DFT results

hexagonal potassium antimonide by DFT-PBEsol => volume 41.9 Å³ per atom [measured: volume = 42.02 Å³/atom (diffraction)]
trigonal S5SeSn2Zr in P3m1, (0001) plane strained biaxially by +1.6% by HSE06+D3(BJ) => calculated smallest direct gap 1.985 eV, energy relative to the unstrained cell 5.757 meV/atom, mean in-plane stress, positive in tension 2.538 GPa